We ran PBE+U on triclinic Na$_6$CrNi$_5$O$_{12}$ (No. 2) and found that its highest spin moment of any atom is 2.380 μB.

When 2H-WTe$_2$ (-0.75% uniaxial strain parallel to [11$\bar{2}$0]) is calculated with r2SCAN+rVV10 (remark: doubtful), the energy at which optical absorption first reaches 10 per micrometre is 1.486 eV.

We ran r2SCAN+SOC on trigonal RbRaF$_6$ (No. 143) and found that its total-energy difference E − E(ordered Pm$\bar{3}$) is -118.5 meV per atom.

When orthorhombic C$_4$H$_5$NO$_3$ (No. 19) is calculated with DFT-LDA, the electron band mass is 9.12 mₑ.

We ran GW (G0W0@HSE06) on LiAlSe₂ (I4̄2d, No. 122) and found that its calculated direct band gap is 4.583 eV. When LiAlSe2 (Pna21) is measured, the band gap is 3.6 eV (powder, optical band gap).

When tetragonal Sn$_4$NO (No. 109) is calculated with DFT (PBEsol), the cell volume per atom is 22 A^3/atom.

We ran PBEsol+DMFT on Ba3Nb2SnO9 (P-3m1) (+2% biaxial strain in the (10-10) plane, other dimensions held) and found that its largest screened d-shell local moment in the paramagnetic phase is 0.430 μB, its largest instantaneous d-shell magnetic moment is 1.509 μB and its quasiparticle mass renormalisation is 1.455.

We ran optB86b-vdW on L12 PtNi$_3$ and found that its density of states within about 0.2 eV of the Fermi energy is 1.642 states/eV per atom, its ⟨v$_F$⟩ is 2.520 10⁵ m/s, its spin polarisation of the electronic states near the Fermi level is -59.01 % and its highest spin moment of any atom is 0.659 μB.

When Mg2Ge2P3As (Pm) (P1 order with 58% unlike pairs) is calculated with r2SCAN meta-GGA, the ΔE$_f$ is -0.3 eV atom⁻¹.

We ran TM on ScIn3S6 (R-3) (remark: doubtful: it includes the strain energy of another functional's geometry) and found that its ΔE$_f$ is -1.0 eV atom⁻¹.

When monoclinic Al$_2$W$_2$O$_7$ (No. 12) (external pressure of 10 GPa) is calculated with LDA+SOC, the density of states within about 0.4 eV of the Fermi energy is 0.108 states/eV per atom.

When orthorhombic BaBi$_2$S$_4$ (No. 63) is calculated with PET-MAD-S 1.6 (machine-learned potential), the ΔE$_f$ is -1.1 eV atom⁻¹.

When rhombohedral ordered In$_{0.5}$Ga$_{0.5}$Sb$_{0.75}$As$_{0.25}$ (No. 160) is calculated with vdW-DF-C09, the density of states within about 0.2 eV of the Fermi energy is 0.075 states/eV per atom.

We ran HSE06 hybrid DFT on Pd5PbAs (P4/mmm) (remark: doubtful: it includes the strain energy of another functional's geometry) and found that its ΔE$_f$ is -0.6 eV atom⁻¹.

We ran r2SCAN+D4 on monoclinic C$_8$H$_4$As$_2$ (No. 14) and found that its direction-averaged hole mass m$_h$ (harmonic mean) is 1.662 mₑ.

We ran HSE06 hybrid DFT on tetragonal Cu$_6$MgGe (No. 123) (remark: doubtful: it relaxed to a cell whose proportions differ from the given one's by over 8%) and found that its ΔE$_f$ is 0.0 eV atom⁻¹.